| formula | symmetry | system | functional | V/N [Å³ per atom] | experiment |
|---|---|---|---|---|---|
| potassium thallium chromium oxide (KTl2CrO3) | Pnma | - | PBE+U | 20.1 | - |
| chalcopyrite CuGaTe2 | - | +1.6% (001) biaxial strain | GGA-PBE | 28.7 | - |
| WTeO6 | P4/mmm | at a pressure of 3 GPa | PET-OMat-S (machine-learned potential) | 13.9 | - |
| sodium lanthanum zirconium oxide (NaLaZr2O6) | P4/mmm | at a pressure of 12 GPa | r2SCAN+SOC | 13.1 | - |
| glaserite-type K3NaCr2O8 | - | uniaxial strain ε = -2% along [0001] | GGA-PBE | 16.5 | unstrained K3NaCr2O8 (P-3m1): volume = 15.96 Å³/atom (diffraction) |
| magnesium cadmium zinc oxide (MgCdZnO3) | P3m1 | +1% (0001) biaxial strain | MACE-MPA-0 (machine-learned potential) | 13.9 | - |
| In2Al5P2As5 | R3m | - | PBE+D3 | 24.0 | - |
| MgAg2 intermetallic | Cmcm | at a pressure of 8 GPa | MACE-MPA-0 (machine-learned potential) | 16.7 | - |
| Ga2Al2PAs3 | Amm2 | - | PET-MAD-S 1.6+D3(BJ) (machine-learned potential) | 21.9 | - |
| HfTa intermetallic | R-3m | - | GGA-PBE | 20.0 | - |
| TiSi2O6 | C222 | - | GGA-PBEsol | 15.7 | - |
| Sc4Ga3N7 | C2/m | - | GGA-PBEsol | 10.5 | - |
| Ti2Ta2Si3Ge | Pmm2 | +2.4% biaxial strain in the (001) plane | MACE-MPA-0 (machine-learned potential) | 16.2 | - |
| InB2N3 | Amm2 | - | rVV10 | 11.8 | - |
| sinoite (Si2N2O) | - | - | GGA-PBE | 12.1 | volume = 11.76 Å³/atom (diffraction) |
| NiAuSn8 intermetallic | C222 | - | SevenNet-l3i5 (machine-learned potential) | 24.8 | - |